Calculations on hexagonal GaO₃Y (P6₃/mmc) (at 3 GPa) with DFT (PBEsol) yield a volume of 12.1 Å³ per atom.
Calculations on rhombohedral GeSi (R3m) with DFT (PBE) (remark: without LO-TO splitting) yield a highest zone-center phonon frequency of 449 cm⁻¹. Measurements on Si0.5Ge0.5 (diamond-type random alloy, Fd-3m) find a highest zone-centre phonon of 490 cm⁻¹ (film, 300 K, Raman scattering).
With GFN1-xTB (tight binding), we obtain for hexagonal MoS₄Zr (P6̄m2) (uniaxial [0001] strain of +1.6%) (remark: doubtful: it relaxed to a cell whose proportions differ from the given one's by over 8%) a calculated smallest direct gap of 0.833 eV.
With PBE+D3(BJ), we obtain for Al4AsPO3 (P-6m2) (remark: doubtful: it includes the strain energy of another functional's geometry) a formation energy of -1.07 eV per atom.
Calculations on tetragonal Ge₂Hf₂NiPt (P4̄m2) with DFT (PBE) yield a formation energy of -0.83 eV per atom.
Calculations on defect chalcopyrite ZnGa2S4 (I-4) (+1% uniaxial strain along [100], other dimensions held) with DFT (PBEsol) yield a hole mass (harmonic mean over directions) of 0.568 m_e, an energy relative to the unstrained cell of 0.295 meV/atom and a uniaxial stress, positive in tension of 0.704 GPa.
Calculations on monoclinic Ge₃Si₇ (Cm) with r2SCAN meta-GGA (remark: doubtful: it includes the strain energy of another functional's geometry) yield a formation energy of 0.02 eV per atom.
With r2SCAN meta-GGA, we obtain for orthorhombic GeSiTa (Fdd2) a volume of 15.4 Å³ per atom.
Calculations on Ca2TiSnO6 (Pmm2) with SevenNet-l3i5 (machine-learned potential) yield a lowest optical phonon at the zone centre (negative if imaginary) of 43.68 cm⁻¹.
With GFN1-xTB (tight binding), we obtain for monoclinic Al₄AsP₃ (Cm) a volume of 21.4 Å³ per atom.
With MACE-MPA-0 (machine-learned potential), we obtain for Ti2W2RuCu3 (I4mm) a bulk modulus of 193 GPa.
Calculations on rhombohedral C₂GeSi (R3m) with MACE-MPA-0 (machine-learned potential) yield a volume of 11.9 Å³ per atom.
Calculations on monoclinic IrPtSi₄Ti₂ (Pm) (uniaxial [010] strain of +1%) with r²SCAN+rVV10 yield a density of states within about 0.2 eV of the Fermi level of 0.422 states/eV per atom.
With LAK, we obtain for orthorhombic MoN₃Nb₂ (Immm) a density of states within about 0.2 eV of the Fermi level of 0.552 states/eV per atom.
Calculations on NaCrO2 (C2/m) (at 8 GPa) with DFT (PBEsol) yield a largest spin moment on one atom of 2.636 μB.
Calculations on monoclinic Al₅As₇Ga₂ (C2) (C2-ordered, unlike-pair fraction 43%) with DFT (PBEsol) yield a density of 4.122 g/cm³, a mean distance to the nearest neighbour of 2.460 Å, a lattice constant a of 12.72 Å, a lattice constant b of 5.687 Å, a lattice constant c of 8.989 Å and a β of the conventional cell of 98.12 °.
With DFT (PBE), we obtain for monoclinic HfOS₃Sn (Cm) (uniaxial [010] strain of +1.2%) a mean electron effective mass of 0.39 electron masses.
With r²SCAN+rVV10, we obtain for tetragonal chromium(II) bromide (CrBr₂) (P4₂/mnm) (at 3 GPa) (remark: doubtful: it includes the strain energy of another functional's geometry) an enthalpy relative to the C2/m structure of 29.90 meV/atom.
With DFT (PBE), we obtain for gallium nitride (GaN) (at 9 GPa) a lattice constant a of 3.168 Å, a lattice constant c of 5.162 Å, a density of 6.196 g/cm³, a mean distance to the nearest neighbour of 1.937 Å, a shortest distance from Ga to its first shell of neighbours of 1.937 Å and a longest distance from Ga to its first shell of neighbours of 1.944 Å. Experiment gives GaN (P63mc) at ambient pressure a density of 6.1 g/cm³ (298 K). Experiment gives GaN (hexagonal, P63mc) at ambient pressure a = 3.189, c = 5.182 Å (300 K).
Calculations on rhombohedral As₂CaHf (R3̄m) with MACE-MPA-0 (machine-learned potential) yield a bulk modulus of 72 GPa.
Calculations on orthorhombic HfSe₈Sn₃ (Cmmm) (at 0.5 GPa) with DFT (PBEsol) yield a longest distance from Se to its first shell of neighbours of 3.115 Å and a change in volume of -0.819 %.
With DFT (PBE), we obtain for trigonal CdTe₂Zn (P3m1) a mean electron effective mass of 0.06 electron masses.
With DFT-LDA, we obtain for rhombohedral N₂TiZr (R3̄m) (biaxial ε∥ = +1%, (0001) plane) a volume of 10.5 Å³ per atom.
Calculations on orthorhombic B₂C₆Rb (Amm2) with DFT (PBE) (remark: doubtful) yield a lattice constant a of 5.779 Å.
With HSE06@PBE, we obtain for WMoTe4 (P-3m1) a calculated band gap of 1.11 eV.
With DFT (PBE), we obtain for cubic magnesium plumbide (Mg₂Pb) (Fm3̄m) a lowest optical phonon at the zone centre (negative if imaginary) of 164.9 cm⁻¹.
Calculations on Pb2BiTaO6 (P4/mmm) (at 6 GPa) with DFT (PBE) yield a change in volume of -4.673 %.
Calculations on trigonal CNNbTa (P3m1) with r2SCAN meta-GGA yield a density of 11.01 g/cm³, a mean distance to the nearest neighbour of 2.241 Å, a lattice constant a of 3.019 Å, a lattice constant c of 17.19 Å and a mean distance from the Nb site to its 6 nearest neighbours of 2.261 Å.
Calculations on HfFe6Ge6-type LuMn₆Sn₆ (NSP calculation) with DFT (PBE) yield a lattice constant a of 5.334 Å, a lattice constant c of 8.875 Å, a density of 9.241 g/cm³ and a mean distance to the nearest neighbour of 2.719 Å. Measurements on LuMn6Sn6 (P6/mmm) find a = 5.508, c = 8.989 Å (powder X-ray diffraction).
With DFT (PBEsol), we obtain for rutile SnO2 (P42/mnm) a calculated band gap of 0.86 eV. When it is measured, the band gap is 3.6 eV (300 K, optical).
With DFT (PBEsol), we obtain for cubic SbTa₃ (Pm3̄n) a volume of 18.0 Å³ per atom. Measurements on it find a volume of 18.24 Å³/atom (diffraction).
Calculations on orthorhombic Co₃F₄O₂ (Pmn2₁) with DFT (PBE) (remark: not the ground state) yield a volume of 10.6 Å³ per atom.